- Ca2Pd3AuGa4 (P-4m2): MS-B86bl density of states within about 0.4 eV of the Fermi level 0.505 states/eV per atom
- SrCaGa4 (F-43m), neutral vacancy on the Sr sublattice (VSr), 48-atom simulation cell: DFT (r2SCAN) (remark: doubtful) density of states within about 0.4 eV of the Fermi level 0.506 states/eV per atom
- Ba2SrIrO6 (C2/m): DFT (r2SCAN) magnetic moment 0.30 μB/atom
- Ta6NbCo6 (R-3m), (10-11)-oriented surface, 12.6 Å slab: hybrid DFT (HSE06) (remark: doubtful: it includes the strain energy of another functional's geometry) surface energy 3.25 J/m2
- Pd6NiAu2Sn6 (P3m1): hybrid DFT (HSE06) density of states within about 0.4 eV of the Fermi level 0.293 states/eV per atom
- Ga6NP5 (C222), neutral Cu in an interstitial position (Cu_i), 24-atom simulation cell: hybrid DFT (HSE06) computed widest gap near the Fermi level 1.216 eV, computed gap between filled and empty levels 0.000 eV
- Mg5VRh6 (Cmmm): PET-MAD-S 1.6 (machine-learned potential) shear modulus (Hill average) 75.45 GPa, Young's modulus (Hill average) 189.5 GPa, Poisson's ratio (Hill average) 0.256, longitudinal speed of sound in a polycrystal 5.505 km/s, transverse speed of sound in a polycrystal 3.155 km/s, elastic Debye temperature 428.7 K
- Ca2Pd (P-62m), (10-10)-oriented surface, 6.8 Å slab: PET-OMat-S (machine-learned potential) surface energy 0.42 J/m2
- RaPtBr5Cl (Cm): hybrid DFT (HSE06) density 5.354 g/cm³, mean distance to the nearest neighbour 2.527 Å, lattice constant a 8.186 Å, lattice constant b 10.49 Å, lattice constant c 6.741 Å, β of the conventional cell 113.4 °
- SrGe2P2 (R-3m), C at the P position (CP), 1 out of 14: r2SCAN+rVV10 lattice constant a 3.825 Å, lattice constant c 25.17 Å, mean distance from the doped site to its 3 nearest neighbours 2.147 Å, change in volume per atom -2.645 %
- Mn5Ge (Cmmm): DFT-PBEsol (remark: doubtful) longitudinal speed of sound in a polycrystal 6.199 km/s, transverse speed of sound in a polycrystal 3.249 km/s, elastic Debye temperature 484.7 K
- mercury(II) bromide (P-3m1), two-dimensional (2D) nanosheet, 1-layer: HSE06+D3 electron affinity 4.54 eV
- LaPdZnGe2 (I-4m2), (100)-oriented surface, 6.3 Å slab: r2SCAN+SOC (remark: doubtful: the cell's symmetry or starting geometry may have kept it from a lower structure) work function 4.05 eV
- Cd7S2Se3Te2 (Cm), I at the Te position (ITe) (site 1 of 2), 1 out of 6: DFT-PBEsol substitution energy 0.19 eV
- Nb2TiVO8 (Imm2), S at the O position (S_O) (site 1 of 4), 1 out of 24: DFT-PBEsol density of states within about 0.4 eV of the Fermi level 0.433 states/eV per atom, spin polarisation near the Fermi level 41.26 %, net spin moment of the cell 8.539 μB, largest spin moment on one atom 1.569 μB
- BiAs3S6 (P21/m): PBEsol0 computed widest gap near the Fermi level 1.907 eV, computed gap between filled and empty levels 1.907 eV
- ZrNb3V8 (P3m1), Ta substituting for V (site 2 of 4), 1 in 24: AM05 (remark: doubtful: it includes the strain energy of another functional's geometry) substitution energy 0.19 eV
- ScAg3Zn2 (P63/mmc), (10-10) surface, 7.7 Å film: hybrid DFT (HSE06) (remark: doubtful: it includes the strain energy of another functional's geometry) surface energy 1.08 J/m2
- Cs2HfCl4Br2 (C2/m), (100)-oriented surface, 12.7 Å slab: HISS+SOC computed band gap 5.56 eV
- MgSb2F8, neutral vacancy on the Sb sublattice (VSb) in a sheet, 33-atom host supercell, chemical potentials taken from the elemental phases: DFT-PBEsol formation energy 5.90 eV
- In2Ga3AsSb4 (Cm), neutral Sb-on-Ga antisite defect (SbGa) (site 2 of 3), 30-atom host supercell, chemical potentials taken from the elemental phases: hybrid DFT (HSE06) (remark: doubtful: it includes the strain energy of another functional's geometry) formation energy 2.07 eV
- Pb2HfRuO6 (I4/m), neutral vacancy on the Pb sublattice (VPb), 30-atom host supercell, chemical potentials taken from the elemental phases: BEEF-vdW (remark: doubtful: it includes the strain energy of another functional's geometry) formation energy 1.56 eV
- L12 FePd3, Bi at the Pd position (BiPd), 1 out of 24: DFT-PBEsol (remark: doubtful) net spin moment of the cell 32.94 μB
- Mg2Au2Ag (P4/mbm), In at the Ag position (InAg), 1 out of 8: DFT-PBEsol density of states within about 0.4 eV of the Fermi level 0.295 states/eV per atom
- Rb2LiRhBr6 (P-3m1), (10-10)-oriented surface, 18.9 Å slab: TM ionization potential 5.28 eV
- SrSe3 (P-421m): hybrid DFT (HSE06) volume 26.2 Å³/atom
- V2Fe3S4 (Cm): MACE-MPA-0 (machine-learned potential) volume 13.9 Å³/atom
- Ca2YAu3 (Cmmm): DFT-PBEsol lowest optical phonon at the zone centre (negative if imaginary) 34.02 cm⁻¹
- HfTiNb4Ga6 (C2/m): hybrid DFT (HSE06) volume 16.5 Å³/atom
- W2Co (I4/mcm), (100)-oriented surface, 11.8 Å slab: DFT-PBEsol computed band gap 0.00 eV
- In3Ga4AlN8 (Pm): DFT (r2SCAN) computed widest gap near the Fermi level 1.146 eV, computed gap between filled and empty levels 1.146 eV
- α-iron, (110)-oriented surface, 11.8 Å slab: DFT (LDA) work function 5.26 eV [measured: work function = 5.12 eV ((110) face)]